DFT results

[r²SCAN] Nb5W4 (P-3m1, No. 164): volume per atom = 17.0 A^3/atom
[GGA-PBEsol] Fe14CoNi (I4/mmm, No. 139), biaxial ε_∥ = +2%, (001) plane: volume per atom = 11.2 A^3/atom
[DFT-LDA] LiVPO5 (Aem2) (remark: doubtful: it includes the strain energy of another functional's geometry): relative total energy (Pnma phase taken as zero) = 44.30 meV atom⁻¹
[r²SCAN] Ag3PO4 (I-42m): volume per atom = 14.3 A^3/atom; vs expt.: Ag3PO4 (P-43n): volume = 13.68 Å³/atom (diffraction)
[LAK] LiAlPb2O6 (P-31m, No. 162) (remark: doubtful: it includes the strain energy of another functional's geometry): enthalpy of formation = -1.59 eV atom⁻¹
[HSE] KIrS2 (P63/mmc, No. 194): enthalpy of formation = -0.88 eV atom⁻¹
[MACE-MPA-0 (machine-learned potential)] K2O (P42/mnm, No. 136): B_0 = 22 GPa
[GGA-PBEsol] CuGaSiTe4 (I-4, No. 82): C13 = 29.89 GPa, C33 = 53.26 GPa, C44 = 31.38 GPa, isotropic Poisson ratio (VRH) = 0.252, longitudinal wave speed c_L in a polycrystal = 3.374 km s⁻¹, aggregate shear-wave velocity V_S = 1.942 km s⁻¹
[r²SCAN] Sc4FeCu3 (Pmmm): DOS within ~0.2 eV of E_F = 0.603 states/eV per atom
[GGA-PBEsol] NbW4PtAl2 (Pm): enthalpy of formation = -0.08 eV atom⁻¹
[GGA-PBEsol] Mn2Pt3Au3 (Pmmm): DOS within ~0.2 eV of E_F = 0.243 states/eV per atom, degree of spin polarisation around E_F = 64.38 %, G_VRH = 69.68 GPa, Young's modulus (Voigt–Reuss–Hill average) = 187.4 GPa, largest on-site spin moment = 4.048 Bohr magnetons, isotropic Poisson ratio (VRH) = 0.345
[r²SCAN+D3(BJ)] B2NP (Pmma): directionally averaged hole effective mass (harmonic mean) = 0.691 m₀